B-ditantalum pentoxide, Ga-on-Ta substitution (Ga_Ta), dopant: Ga, 12.5%
functional: HSE12s
calculated largest gap near EF: 2.944 eV
calculated occupied-unoccupied gap: 2.944 eV
total spin moment per cell: 2 μ_B
largest atomic spin magnetic moment: 0.753 μ_B
measured: undoped Ta2O5 (Amm2): band gap = 4.0 eV (powder, diffuse reflectance)

Zr2AuAg (space group I4/mmm), (100) surface, 4.2 Å film
functional: PBEsol
remark: doubtful
mean density of states in a window of roughly ±0.2 eV centred on EF: 1.346 states/eV per atom

cubic Ir1 Nb1 Ta1 Ti1 (space group F-43m), neutral Ti vacancy defect (Vac_Ti), 32 atoms per supercell
functional: r2SCAN
mean outward NN displacement Δr around the defect: -0.069 Å
maximum displacement of a host atom from its unrelaxed position: 0.203 Å

monoclinic La1 O7 Ti3 (space group P2₁/m)
functional: HSE06
remark: doubtful: the average over energy may be far from the value at the Fermi level itself, and can even change the other way
mean density of states in a window of roughly ±0.4 eV centred on EF: 0.065 states/eV per atom

BaLaNO (space group Pca21), (100) surface, 11.1 Å film
functional: MS1
electron affinity χ: 1.03 eV

(100) tetragonal Co2 P2 Zr1 surface (space group I4/mmm), 7.3 Å thick
functional: PBEsol
net spin moment: 0.00 μB/atom

YPd2Si (space group P63/mmc), neutral Y interstitial, 32-atom cell, from the pure elements
functional: LDA
remark: doubtful: it includes the strain energy of another functional's geometry
formation enthalpy: 0.60 eV

orthorhombic In1 La3 O6 (space group Cmc2₁), As-on-O substitution (As_O) (site 4 of 4), 1 of 24 replaced
functional: PBEsol
energy of substitution: 5.67 eV